First-principles data

revTPSS run on Mg2LuB6 (space group Cmmm) finished: calculated bandgap energy = 0.00 eV
B3LYP run on Sr2PbSnO6 (space group I4/m) finished: calculated bandgap energy = 2.12 eV
HSE03 run on K2NiF4-type Ca2GeO4 finished: calculated bandgap energy = 4.80 eV
HSE06@PBE run on ordered GeS0.5Se0.5 (space group Pmc21) finished: calculated bandgap energy = 1.71 eV [experimental value: GeS0.5Se0.5 (alloy, Pnma): band gap 1.38 eV (polarised absorption and photoreflectance)]
PBE run on ScSnSbTe4, sheet finished: calculated bandgap energy = 0.60 eV
PBE0 run on FePdAs2Se2 (space group P21), at 7.5 GPa finished: calculated bandgap energy = 1.74 eV
PBEsol run on LiNbO3 (space group C2/m) finished: calculated bandgap energy = 3.66 eV [experimental value: LiNbO3 (R3c): optical gap 3.81 eV (optical absorption)]
HSEsol run on InGa3As2Sb2 (space group P3m1), +1.6% biaxial strain in the (0001) plane finished: calculated bandgap energy = 0.00 eV
HSE06@PBE run on ordered CdTe0.75Se0.25 (space group P-43m), +3% biaxial strain in the (111) plane finished: calculated bandgap energy = 1.09 eV
LDA run on WS3 (space group P-421m) finished: calculated bandgap energy = 0.94 eV
r2SCAN run on Hf2W2C3 (space group R-3m) finished: calculated bandgap energy = 0.00 eV
PBE run on BPO4 (space group P1), -3% biaxial strain in the (001) plane finished: calculated bandgap energy = 5.63 eV